DFT (r2SCAN) predicts that CuAl2-type Zr2Rh has a volume of 20 Å³/atom. DFT (r2SCAN) gives an I-on-Se substitution in Sc2O2Se (No. 139) (1 in 5) a substitution energy of 1.3 eV. DFT-PBE predicts that InSb-I has a volume of 37 Å³/atom. In experiments on it, the volume is 33.98 Å³/atom (diffraction). MACE-MPA-0 (machine-learned potential) predicts that FeSi-type CoSi has an energy of formation of -0.6 eV/atom. Measurements on it find a formation enthalpy of -24 kcal/mol (FeSi type). DFT (r2SCAN) predicts that the (100) surface of VRuN (I-4m2) (6.1 Å film) (remark: doubtful: it includes the strain energy of another functional's geometry) has a surface energy of 1.8 J/m2. HSE06@PBE predicts that NaInS2 (No. 166) has a calculated band gap of 2.8 eV. Experiment gives it a band gap of 2.3 eV. DFT-PBE predicts that a (001) slab of ordered TiGe0.5Si1.5 (No. 13) (4.3 Å film) has a work function of 3.9 eV. DFT-PBE predicts that the (100) surface of TiTaGeSi3 (C2) (4.3 Å film) has a mean distance to the nearest neighbour of 2.536 Å, a distance between the film's outermost nuclei of 2.646 Å and a shortest distance between two atoms of 2.479 Å. r2SCAN+D3(BJ) gives 3R-MoS2 a calculated smallest direct gap of 1.812 eV. MACE-MPA-0 (machine-learned potential) gives a (100) slab of CoNiGeSi (No. 4) (4.5 Å film) a surface energy of 1.0 J/m2. HSE06@PBE predicts that cubic CdS (No. 216) has a calculated widest gap near the Fermi level of 1.895 eV and a calculated gap between filled and empty levels of 1.895 eV. In experiments on it, the band gap is 2.42 eV (sphalerite, 298 K). DFT-PBEsol predicts that AgCrS2 (No. 160) has an energy of formation of -0.5 eV/atom. optB88-vdW gives a (001) slab of rock-salt ZrN (No. 225) (6.9 Å film) a calculated band gap of 0.0 eV. In the lab, bulk ZrN (NaCl type, Fm-3m) shows a band gap of 0 eV (a metal, no gap). WC predicts that a neutral Sb vacancy (site 1 of 2) in Al6PAs3Sb2 (Pmm2) (24-atom cell, from the pure elements) (remark: doubtful: it includes the strain energy of another functional's geometry) has a defect formation energy of 2.8 eV. MACE-MPA-0 (machine-learned potential) gives ScNbB2 (No. 31) (remark: without LO-TO splitting) a top optical phonon of 601 cm-1. DFT (r2SCAN) predicts that MoSeTe (P-3m1) has a calculated band gap of 0.6 eV.